ordered Si0.5Ge0.5 (C2/c), (0 0 1) facet, slab thickness 11.1 Å, H-passivated / HSE06@PBE / valence band maximum below the vacuum level: 5.16 eV
α-titanium nitride iodide, Br substitutional on I, 1 out of 8 / PBE+D3(BJ) / length of lattice vector a: 3.487 Å / b-axis lattice constant: 3.939 Å / unit-cell parameter c: 8.827 Å / mean distance between the dopant and its 2 nearest neighbours: 2.626 Å / atomic volume change ΔΩ/Ω_0: -1.049 %
RbCuTiPN (Pmm2) / GGA-PBE (remark: doubtful: it includes the strain energy of another functional's geometry) / mixing enthalpy with respect to P-4m2 RbCuTiN2 and P-4m2 RbCuTiP2: 15.88 meV/atom
alpha-chromium, (1 1 1) facet, 7.3 Å thin film / GGA-PBEsol / DOS within ~0.2 eV of E_F: 0.947 states/eV per atom
full-Heusler LiPd2Ge, neutral Pd-site vacancy, 32-atom supercell, referenced to the pure elements / DFT-LDA (remark: doubtful: it includes the strain energy of another functional's geometry) / formation energy: 0.91 eV
ordered Mg0.2Cd0.2Zn0.6Se (Imm2) / PET-OMat-S (machine-learned potential) / lowest zone-center optical phonon frequency (negative if imaginary): 40.66 cm⁻¹
InSbSeTe2 (R3m), nanosheet, 1 monolayer / rev-vdW-DF2 (remark: doubtful) / conduction band minimum below the vacuum level: 4.54 eV
NbMoW2S3Se5 (Pm) / r2SCAN+rVV10 (remark: doubtful: it includes the strain energy of another functional's geometry) / formation energy per atom: -0.83 eV atom⁻¹
SrPbHf2Si6O18 (P312) / SevenNet-0 (machine-learned potential) / formation energy per atom: -2.94 eV atom⁻¹
NbMoS4, Bi substitutional on Mo in a sheet, -1% in-plane biaxial strain, 25% Bi doping / GGA-PBE / work function Φ: 5.83 eV
ordered Cd0.5Hg0.5Te (P-4m2) / RPBE (remark: doubtful: it includes the strain energy of another functional's geometry) / mixing enthalpy with respect to F-43m HgTe and F-43m CdTe: 3.967 meV/atom
SnPb2S3 (I4/mmm), (1 1 0) facet, 11.9 Å thin film / HSE06@PBE / calculated min. direct gap: 1.650 eV
TiCoPd3Si10 (Cm) / GGA-PBE (remark: doubtful: the average over energy may be far from the value at the Fermi level itself, and can even change the other way) / DOS within ~0.4 eV of E_F: 0.423 states/eV per atom
CsRbSnBr3I3 (C2) / GGA-PBE / electron effective mass: 0.23 mₑ
Hf3ZnN (Cmcm), neutral Hf vacancy (14-fold site), 30-atom cell / DFT-LDA / DOS within ~0.4 eV of E_F: 0.643 states/eV per atom
W2MoSi6 (C222), Nb substitutional on W, dopant: Nb, 12.5% / GGA-PBE / length of lattice vector a: 4.635 Å / b-axis lattice constant: 8.046 Å / unit-cell parameter c: 6.614 Å / mean distance between the dopant and its 10 nearest neighbours: 2.649 Å / atomic volume change ΔΩ/Ω_0: 0.582 %
VMo4 (Fmmm), (0 1 0) facet, 4.4 Å thin film / vdW-DF-cx (remark: doubtful: it includes the strain energy of another functional's geometry) / surface energy: 3.30 J/m^2
ordered GaP0.5Sb0.5, (11-20)-oriented slab, ~8 Å thick, outermost Sb replaced by As / DFT-LDA / calculated bandgap energy: 1.18 eV
ordered Al0.25Ga0.75As (Cm), (0 1 0) facet, 7.9 Å thin film / DFT-LDA / mean nearest-neighbour distance: 2.411 Å / slab thickness between the outermost nuclei: 6.428 Å / shortest interatomic distance: 2.390 Å
Al4BP5 (Cm) / GGA-PBE / formation energy per atom: -0.47 eV atom⁻¹
BaSnS2 (P21/c), (0 1 0) facet, 12.0 Å thin film / GGA-PBEsol / conduction band minimum below the vacuum level: 2.06 eV
InGaNAs (R3m), (11-20) facet, 3.8 Å thin film / DFT-LDA / conduction band minimum below the vacuum level: 3.84 eV
β-Si3N4 (P63/m) / WC / formation energy per atom: -1.34 eV atom⁻¹; vs observed: formation enthalpy -828 kJ/mol (powder, 298.15 K, fluorine combustion calorimetry)
GeSi3C3Sn (Pm) / r²SCAN / formation energy per atom: 0.27 eV atom⁻¹
chalcopyrite-type LiPN2, (1 1 0) facet, 4.8 Å thin film / GGA-PBE / mean nearest-neighbour distance: 1.690 Å / slab thickness between the outermost nuclei: 3.908 Å / shortest interatomic distance: 1.529 Å
ordered Sc0.5Al0.5N (P3m1), (11-20) facet, 6.7 Å thin film / GGA-PBE / conduction band minimum below the vacuum level: 2.18 eV
CoAg (R-3m), (11-20) facet, 9.5 Å thin film / GGA-PBE / mean nearest-neighbour distance: 2.527 Å / slab thickness between the outermost nuclei: 8.503 Å / shortest interatomic distance: 2.287 Å
Ga2Al3As5 (Cm) / r²SCAN / calculated min. direct gap: 1.470 eV
SnSi2GeO8 (P-1) / rigid-ion Morse (force field) / aggregate shear-wave velocity V_S: 5.009 km s⁻¹ / Θ_D (elastic): 786.3 K
ordered Sc0.25Ga0.25Al0.5N (Pm), neutral Al-site vacancy (site 2 of 2), 32-atom supercell / r2SCAN+D3(BJ)-ATM / M_tot per cell: 3 μ_B / maximum local spin moment: 0.585 μ_B
ThFePb (P-62m) / GGA-PBEsol / V/N: 21.4 Å^3/atom
Zr2CoFeIn (Cmmm) / GGA-PBE / DOS within ~0.4 eV of E_F: 0.945 states/eV per atom / spin polarization near the Fermi level: -12.94 % / maximum local spin moment: 1.984 μ_B